First-principles data

## Al3CaSiN5 (space group P2_1)
HSE results
computed VBM–CBM gap: 5.07 eV

## GdIn7Se20 (space group P1)
r2SCAN+rVV10 results
crystal density: 5.29 g/cm^3
formation energy with respect to competing phases: 72 meV per atom
cohesive energy per atom: 3.29 eV per atom

## Mg14Ge17N32 (space group P1)
HSE results
computed VBM–CBM gap: 3.26 eV

## AuSi7P16O56 (space group P-1)
r²SCAN results
mean atomic volume: 11.7 Å3/atom

## Mg7LiB16 (space group P6/mmm)
r²SCAN results
bulk modulus: 148 GPa

## Hf4N (space group P-3m1), (01-13) surface
r²SCAN results
WF: 3.71 eV

## Al2Ru2Nd2B (space group I4/mmm)
r²SCAN results
formation enthalpy: -0.60 eV per atom

## NiZr2Si4Te2 (space group I4/mmm)
r²SCAN results
mean atomic volume: 19.9 Å3/atom

## PaOI3 (space group C2/m), (10-1) surface
r2SCAN+rVV10 results
surface formation energy: 0.14 J m⁻²

## Sn3Ru8Ti5 (space group Pm-3m), (2 1 1)-oriented surface
r2SCAN+rVV10 results
surface formation energy: 3.03 J m⁻²

## Hf2Si3 (space group P-4m2)
r²SCAN results
bulk modulus: 137 GPa

## scheelite scandium vanadate
r2SCAN+U results
bulk modulus: 174 GPa
observed: ScVO4 (zircon, I41/amd): bulk modulus 178 GPa (300 K, high-pressure powder XRD)

## Al5Ag3S9 (space group P1), (1 0 0)-oriented surface
r2SCAN+rVV10 results
surface formation energy: 0.35 J m⁻²

## ZnMg2O3 (space group Cmc2_1)
r2SCAN+rVV10 results
formation enthalpy: -2.50 eV per atom

## Na2MgGeO4 (space group Pc), (010) surface
r²SCAN results
ionisation energy: 5.34 eV

## Se33S4 (space group C2), hydrogen at an interstitial site (H_i)
r2SCAN+rVV10, against HSE06's band edges results
donor energy level below the bottom of the conduction band: 1.12 eV
EA − EV: 0.56 eV
deepest defect level measured from the nearest band edge: 0.56 eV
formation energy of interstitial H⁺ with the Fermi level at the valence band maximum: 0.86 eV

## Ba2Cr2Ti4O13 (space group C2/m)
HSE results
computed VBM–CBM gap: 3.71 eV

## BaSrLaAlO5 (space group Ima2)
an estimate of Ce³⁺'s light (r2SCAN+U ΔSCF and a learned potential's force constants) results
estimated Stokes shift for trivalent cerium: 0.34 eV
est. emission FWHM per band (Ce³⁺ doublet, 300 K): 238 meV

## HfGeO4 (hafnium germanate) (space group I4_1/amd)
r²SCAN results
shear modulus: 95 GPa
tensile modulus: 251 GPa

## KNdTe2 (space group R-3m)
r²SCAN results
remark: 4f levels left out
computed VBM–CBM gap: 1.59 eV

## Al5Cu3Ni4MnTi (space group R3m)
r²SCAN results
crystal density: 6.35 g/cm^3
formation energy with respect to competing phases: 31 meV per atom
cohesive energy per atom: 4.48 eV per atom
electronic DOS g(EF): 0.42 per eV per atom

## In2HgGeN4 (space group I-42m)
HSE results
computed Eg^dir: 0.65 eV
computed band gap including spin-orbit coupling: 0.60 eV

## Sn3Ga5In7Zr5 (space group F222), (1 1 1)-oriented surface
r²SCAN results
surface formation energy: 1.04 J m⁻²

## Sn2CaCs3Br9 (space group Ima2), (1 0 0)-oriented surface
r2SCAN+rVV10 results
surface formation energy: 0.18 J m⁻²

## GaTaTe2 (space group P-6m2), (0001) surface
r²SCAN results
surface formation energy: 0.10 J m⁻²

## PaGe (space group P6_3/mmc)
r²SCAN results
crystal density: 9.88 g/cm^3
formation energy with respect to competing phases: 169 meV per atom
cohesive energy per atom: 5.50 eV per atom
electronic DOS g(EF): 1.18 per eV per atom

## Pt4Sb (space group I4/m)
GGA-PBEsol results
formation enthalpy: -0.08 eV per atom

## Mn6HgO13 (space group P-1)
r2SCAN+U results
remark: the magnetic order is undecided
maximum magnetic moment on an individual atom: 2.70 μB
saturation magnetic polarisation Js: 0.85 T
energy of the lowest non-ferromagnetic order relative to the ferromagnetic state: 0.0 meV per magnetic atom

## Zr2MgN (space group P6_3/mmc)
r²SCAN results
mean atomic volume: 18.1 Å3/atom

## TiFeSr2O6 (space group P4/mmm)
r2SCANh results
mean atomic volume: 11.5 Å3/atom

## Sr2IrO4 (distrontium iridium tetroxide) (space group I4_1/acd)
r²SCAN results
remark: the magnetic order is undecided
maximum magnetic moment on an individual atom: 0.47 μB
saturation magnetic polarisation Js: 0.12 T
absolute value of the spin polarization at EF: 81 %
energy of the lowest non-ferromagnetic order relative to the ferromagnetic state: 0.0 meV per magnetic atom
observed: ordered moment 0.208 μB (for Ir, at 4 K, by neutron diffraction, on a single crystal), saturation moment per atom 0.02 μB (weak ferromagnetic net moment from canted spins)

## GaO(OH) (gallium oxyhydroxide) (space group P6_3mc)
r2SCAN+rVV10, averaged at 300 K results
⟨mh*⟩: 3.38 m₀